We ran OFR2 on BaAgSn in P-6m2, no. 187 and found that its volume is 30.1 Å³ per atom.
When Cs4Pt2S2TeSe in Cm, no. 8 is calculated with rMGGAC (remark: doubtful), the hole mass (harmonic mean over directions) is 1.284 m_e.
When TiNbNi in Ima2, no. 46 is calculated with DFT (PBEsol), the lowest optical phonon at the zone centre (negative if imaginary) is 136.5 cm⁻¹, the electron-phonon coupling constant λ is 0.564 and the electrons' mean free path at 300 K is 2.069 nm.
We ran optB86b-vdW on La4P3Se in I4/mmm, no. 139 and found that its formation energy is -1.79 eV per atom.
When BiGaO3 in Cm (at 3 GPa) is calculated with r2SCAN+D3(BJ)-ATM, the volume is 12.5 Å³ per atom.
When CdAlSbSe in R3m, no. 160 is calculated with DFT (r2SCAN), the calculated band gap is 0.88 eV.
We ran MACE-MPA-0 (machine-learned potential) on CdMnTe2 in Pmm2, no. 25 (remark: not the ground state) and found that its shear modulus (Hill average) is 12.85 GPa, its Young's modulus (Hill average) is 34.64 GPa, its Poisson's ratio (Hill average) is 0.348, its longitudinal speed of sound in a polycrystal is 3.307 km/s, its transverse speed of sound in a polycrystal is 1.598 km/s and its elastic Debye temperature is 163.7 K.
When La3N2 in R-3m, no. 166 (on the lattice of Y3N2) is calculated with HSE06+D3(BJ), the lowest optical phonon at the zone centre (negative if imaginary) is 95.08 cm⁻¹.
When Cs2MgPbSeS3 in Cm, no. 8 is calculated with DFT (PBEsol), the hole mass (harmonic mean over directions) is 0.634 m_e, the shear modulus (Hill average) is 11.57 GPa, the Young's modulus (Hill average) is 29.52 GPa, the highest zone-centre vibration of the computed cell is 317.3 cm⁻¹, the energy of mixing from Cs2MgPbSe4 and Cs2MgPbS4 in the I-42m structure is 1.657 meV/atom and the Poisson's ratio (Hill average) is 0.276.
We ran PBEsol+SOC on NbPd in P4/nmm and found that its formation energy is -0.29 eV per atom.
When B11 TiAg in P4/nmm, no. 129 (+2.4% uniaxial strain along [110], other dimensions held) is calculated with DFT (PBEsol), the density of states within about 0.2 eV of the Fermi level is 0.436 states/eV per atom, the mean Fermi velocity is 4.014 10⁵ m/s, the energy relative to the unstrained cell is 4.648 meV/atom and the uniaxial stress, positive in tension is 3.616 GPa.
We ran hybrid DFT (HSE06) on HfIrCu in Cmcm, no. 63 (remark: without LO-TO splitting) and found that its highest zone-center phonon frequency is 232 cm⁻¹.
When Sr2Mg3O5 in Immm, no. 71 (+0.8% uniaxial strain along [001]) is calculated with DFT (PBEsol), the energy relative to the unstrained cell is 0.481 meV/atom and the uniaxial stress, positive in tension is 1.492 GPa.
We ran r2SCAN+SOC on BaSrCa2Zn in P4/mmm, no. 123 and found that its volume is 45.0 Å³ per atom.
We ran DFT (PBEsol) on Au4GeBi2S in I4/mmm and found that its bulk modulus is 99 GPa.
We ran PET-OMat-S (machine-learned potential) on Ti3FeAl4 in P4/mmm, no. 123 and found that its shear modulus (Hill average) is 71.70 GPa, its Young's modulus (Hill average) is 178.5 GPa, its elastic constant C11 is 191.6 GPa, its elastic constant C12 is 72.58 GPa, its elastic constant C13 is 90.35 GPa and its elastic constant C33 is 161.2 GPa.
We ran DFT (r2SCAN) on La2RhZnC in P4/mmm and found that its density of states within about 0.2 eV of the Fermi level is 0.620 states/eV per atom, its Drude plasma energy (mean over directions) is 4.384 eV, its Drude plasma energy (in the basal plane) is 3.979 eV, its Drude plasma energy (along c) is 5.097 eV, its resistivity times mean free path, ρλ (mean over directions) is 13.81 10⁻¹⁶ Ω m² and its resistivity times mean free path, ρλ (in the basal plane) is 16.22 10⁻¹⁶ Ω m².
We ran DFT (r2SCAN) on Ba2IrNiO6 in I4/mmm, no. 139 (on the lattice of Sr2IrNiO6) and found that its net magnetic moment is 0.50 μB per atom.
We ran rMS-RPBEl on La6LuScO2 in Fm-3m, no. 225 and found that its calculated band gap is 0.00 eV.
When RuPt in P4/mmm (+5.4% shear strain between [100] and [001]) is calculated with SCAN, the density of states within about 0.2 eV of the Fermi level is 1.221 states/eV per atom, the mean Fermi velocity is 5.193 10⁵ m/s, the energy relative to the unstrained cell is 29.18 meV/atom and the shear stress is 12.13 GPa.
When IrPtSn4 in P4/mmm, no. 123 (-0.8% biaxial strain in the (001) plane) is calculated with DFT (r2SCAN), the strain normal to the (001) plane is 1.055 %.
We ran GFN1-xTB (tight binding) on 2H-SiC in P63mc (remark: without LO-TO splitting) and found that its highest zone-center phonon frequency is 712 cm⁻¹. Experiment gives SiC (3C (zinc blende), F-43m) a highest zone-centre phonon of 797.5 cm⁻¹ (292 K, FTIR reflectance).
When FeAu3 in I4/mmm is calculated with EAM (force field) (remark: without LO-TO splitting), the highest zone-center phonon frequency is 179 cm⁻¹.
We ran GW (G₀W₀@HSE06) on orthorhombic calcium metagermanate perovskite (-2.25% biaxial strain in the (100) plane, other dimensions held) and found that its calculated smallest direct gap is 5.810 eV.